{"formula": "Ba3BN3", "sg": "P4/mmm", "xc": "r2SCAN", "remark": "has imaginary modes; without LO-TO splitting", "highest zone-center phonon [cm-1]": 1665}
{"formula": "zinc beryllium selenide ZnBeSe2", "sg": "Pmn21", "xc": "r2SCAN", "remark": "without LO-TO splitting", "highest zone-center phonon [cm-1]": 535}
{"formula": "CsPrZnTe3", "sg": "Cmcm", "xc": "r2SCAN+rVV10", "remark": "without LO-TO splitting", "highest zone-center phonon [cm-1]": 184}
{"formula": "β-Mn2V2O7", "sg": "C2/m", "xc": "r2SCAN+U", "remark": "has imaginary modes; without LO-TO splitting", "highest zone-center phonon [cm-1]": 877}
{"formula": "zirconium vanadium carbide Zr3V3C", "sg": "Fd-3m", "xc": "r2SCAN", "remark": "without LO-TO splitting", "highest zone-center phonon [cm-1]": 560}
{"formula": "BaHf(BO3)2", "sg": "R-3c", "xc": "r2SCAN", "remark": "without LO-TO splitting", "highest zone-center phonon [cm-1]": 1263}
{"formula": "barium tantalum molybdenum nitride Ba2TaMoN5", "sg": "Cmc21", "xc": "r2SCAN", "remark": "without LO-TO splitting", "highest zone-center phonon [cm-1]": 940}
{"formula": "SeO2", "sg": "Cc", "xc": "r2SCAN+rVV10", "remark": "without LO-TO splitting", "highest zone-center phonon [cm-1]": 958}
{"formula": "SiSe2", "sg": "I-42d", "xc": "r2SCAN+rVV10", "remark": "without LO-TO splitting", "highest zone-center phonon [cm-1]": 450, "measured": "SiSe2 (bulk chain structure of edge-sharing tetrahedra, Ibam): highest zone-centre phonon 515 cm⁻¹ (Raman)"}
{"formula": "silver gold phosphide AgAuP3", "sg": "C2/m", "xc": "r2SCAN", "remark": "without LO-TO splitting", "highest zone-center phonon [cm-1]": 468}
{"formula": "niobium selenide NbSe3", "sg": "P21/m", "xc": "r2SCAN+rVV10", "remark": "without LO-TO splitting", "highest zone-center phonon [cm-1]": 315}
{"formula": "Ni(NO3)3", "sg": "Ima2", "xc": "r2SCAN+U", "remark": "without LO-TO splitting", "highest zone-center phonon [cm-1]": 1500}